## ZnS (space group P3m1, No. 156), ε_biax = -1% in the (10-10) plane
Stillinger-Weber (force field) results
remark: without LO-TO splitting
highest zone-center phonon frequency: 477 cm⁻¹
lab value: unstrained ZnS (F-43m): highest zone-centre phonon 277 cm⁻¹ (Raman scattering at room temperature)

## NiSe (space group R-3m)
rVV10 results
remark: without LO-TO splitting
highest zone-center phonon frequency: 247 cm⁻¹

## HfTa2W3C6 (space group P4/mmm, No. 123)
PET-MAD-S 1.6 (machine-learned potential) results
remark: without LO-TO splitting
highest zone-center phonon frequency: 672 cm⁻¹

## Li5Br4F (space group R-3m, No. 166)
r²SCAN results
remark: without LO-TO splitting
highest zone-center phonon frequency: 405 cm⁻¹

## Ga5N4Sb (space group Imm2, No. 44), keeping the Ga5N4As lattice
GGA-PBEsol results
remark: without LO-TO splitting
highest zone-center phonon frequency: 674 cm⁻¹

## wurtzite MgSe (space group P6_3mc, No. 186), +2% biaxial (0001) strain at constant perpendicular cell length
r²SCAN results
remark: without LO-TO splitting
highest zone-center phonon frequency: 280 cm⁻¹

## RbLaO2 (space group R3m)
GGA-PBEsol results
remark: without LO-TO splitting
highest zone-center phonon frequency: 412 cm⁻¹

## Pb2Sn2S3Se (space group R-3m), -4.5% uniaxial strain along [0001]
MACE-MPA-0 (machine-learned potential) results
remark: without LO-TO splitting
highest zone-center phonon frequency: 236 cm⁻¹

## CaIn4Zn2 (space group I4/mmm, No. 139)
GGA-PBEsol results
remark: without LO-TO splitting
highest zone-center phonon frequency: 219 cm⁻¹

## Pt8Co2ZnHg (space group I4/mmm)
r²SCAN results
remark: without LO-TO splitting
highest zone-center phonon frequency: 240 cm⁻¹

## ScNb2B6 (space group P6/mmm, No. 191)
PET-OMAD-S (machine-learned potential) results
remark: without LO-TO splitting
highest zone-center phonon frequency: 799 cm⁻¹

## alpha-VIr, under uniaxial strain of +2.4% in the [010] direction, other dimensions fixed
HSE06 results
remark: without LO-TO splitting
highest zone-center phonon frequency: 381 cm⁻¹

## K2BrI (space group R-3m, No. 166)
HSE06 results
remark: without LO-TO splitting
highest zone-center phonon frequency: 131 cm⁻¹

## Al4InNPAs3 (space group Cm, No. 8)
GFN1-xTB (tight binding) results
remark: without LO-TO splitting
highest zone-center phonon frequency: 523 cm⁻¹

## VGa (space group Cmmm, No. 65)
GGA-PBEsol results
remark: doubtful: it relaxed to a cell whose proportions differ from the given one's by over 8%; without LO-TO splitting
highest zone-center phonon frequency: 291 cm⁻¹

## TiIr (space group Pnma)
HSE06 results
remark: without LO-TO splitting
highest zone-center phonon frequency: 334 cm⁻¹

## HfNb5Pd2 (space group Immm), -1% biaxial strain in the (100) plane
GGA-PBEsol results
remark: without LO-TO splitting
highest zone-center phonon frequency: 232 cm⁻¹

## Y2RuPdZn (space group Imm2)
r²SCAN results
remark: without LO-TO splitting
highest zone-center phonon frequency: 222 cm⁻¹

## Sr2CaPt3Si6 (space group C2/m, No. 12)
SevenNet-0 (machine-learned potential) results
remark: without LO-TO splitting
highest zone-center phonon frequency: 325 cm⁻¹

## Ti4IrZn (space group P4/mmm, No. 123)
HSE06 results
remark: without LO-TO splitting
highest zone-center phonon frequency: 363 cm⁻¹

## Ta3Te (space group Pm-3n, No. 223)
GGA-PBEsol results
remark: without LO-TO splitting
highest zone-center phonon frequency: 229 cm⁻¹

## hcp Co (space group P63/mmc), +1% uniaxial strain along [1-100]
PET-OMat-S (machine-learned potential) results
remark: without LO-TO splitting
highest zone-center phonon frequency: 264 cm⁻¹

## La2InSbTe6 (space group Cm)
rVV10 results
remark: without LO-TO splitting
highest zone-center phonon frequency: 160 cm⁻¹

## C49 ZrSi2
r²SCAN results
remark: without LO-TO splitting
highest zone-center phonon frequency: 454 cm⁻¹

## c-TiS2, ε_biax = -2.25% in the (110) plane
GFN1-xTB (tight binding) results
remark: without LO-TO splitting
highest zone-center phonon frequency: 346 cm⁻¹

## Rb3LuBrCl5 (space group P1, No. 1)
GGA-PBEsol results
remark: without LO-TO splitting
highest zone-center phonon frequency: 264 cm⁻¹

## β-WB (space group Cmcm)
PET-MAD-S 1.6 (machine-learned potential) results
remark: without LO-TO splitting
highest zone-center phonon frequency: 653 cm⁻¹

## Ir2Ni (space group P-3m1, No. 164)
MACE-MPA-0 (machine-learned potential) results
remark: without LO-TO splitting
highest zone-center phonon frequency: 222 cm⁻¹

## RuNiCu (space group P3m1)
GGA-PBEsol results
remark: without LO-TO splitting
highest zone-center phonon frequency: 276 cm⁻¹

## Ag2HgGeSe2Te2 (space group Fmm2, No. 42)
LDA results
remark: without LO-TO splitting
highest zone-center phonon frequency: 239 cm⁻¹

## Zn2Cu (space group P4/nmm, No. 129)
GGA-PBEsol results
remark: without LO-TO splitting
highest zone-center phonon frequency: 224 cm⁻¹

## Sc3NiCu2 (space group Cmmm), at 2 GPa
GGA-PBEsol results
remark: without LO-TO splitting
highest zone-center phonon frequency: 247 cm⁻¹